Al3As2Sb (P3m1) by PET-MAD-S 1.6 (machine-learned potential) => lowest optical phonon at the zone centre (negative if imaginary) 55.66 cm⁻¹
KLiBi2O6 (R32), at 6 GPa by DFT-PBEsol => theoretical smallest direct gap 0.403 eV
KSrVO₄ (Pnma) by DFT-PBE => longest distance from Sr to its first shell of neighbours 2.740 Å
BaAl2B2O7 (R32) by DFT-PBEsol (remark: without LO-TO splitting) => highest zone-center phonon 1276 cm-1
Cu₃Bi₃Sn₂ (P4mm) by DFT-PBE => density of states within about 0.2 eV of the Fermi level 0.476 states/eV per atom
B20 CoSi (P213), +1% biaxial strain in the (111) plane by DFT-PBE => lattice constant a 4.448 Å, density 6.568 g/cm³, mean distance to the nearest neighbour 2.324 Å, shortest distance from Si to its first shell of neighbours 2.302 Å, longest distance from Si to its first shell of neighbours 2.773 Å, strain normal to the (111) plane -0.703 % [expt.: unstrained CoSi (B20, P213): a = 4.444 Å; unstrained CoSi (cubic, P213): density = 6.6 g/cm³]
SnSi₂O₆ (C2), +1.2% biaxial strain parallel to (100) by revPBE+D3(BJ) => hole mass (harmonic mean over directions) 2.955 m_e, energy relative to the unstrained cell 0.790 meV/atom, mean in-plane stress, positive in tension 0.840 GPa
MnNiP (P6̄2m), +2.4% biaxial strain parallel to (101̄0) by DFT-PBEsol (remark: doubtful) => energy relative to the unstrained cell 11.78 meV/atom
Cd₂Sc₂InGaO₈ (C2/m), under biaxial strain of -3% in the (010) plane, other dimensions fixed by rev-vdW-DF2 => electron effective mass 0.26 m_e
ZnCl₂, 2D sheet by rSCAN => ionization potential 8.24 eV
GaAlB₂N₄ (Pmm2) by DFT (LDA) => hole mass (harmonic mean over directions) 0.730 m_e
Cs2CoSe2O6 (C2/m) by PBE+U => formation energy -1.58 eV/atom
NaLaZr2O6 (Pmm2), at 9 GPa by SevenNet-0 (machine-learned potential) => volume 13.7 Å³/atom
LaAg₂ (Imma), +3% biaxial strain parallel to (010) by DFT-PBEsol => density of states within about 0.2 eV of the Fermi level 0.902 states/eV per atom, energy relative to the unstrained cell 13.39 meV/atom, mean in-plane stress, positive in tension 3.112 GPa
YTaO4 (P21/c) by DFT-PBE => volume 12.7 Å³/atom [expt.: YTaO4 (P2/c): volume = 12.25 Å³/atom (diffraction)]
AgAuS (Cmcm) by optB88-vdW (remark: doubtful: it relaxed to a cell whose proportions differ from the given one's by over 8%) => transverse speed of sound in a polycrystal 1.051 km/s, elastic Debye temperature 131.0 K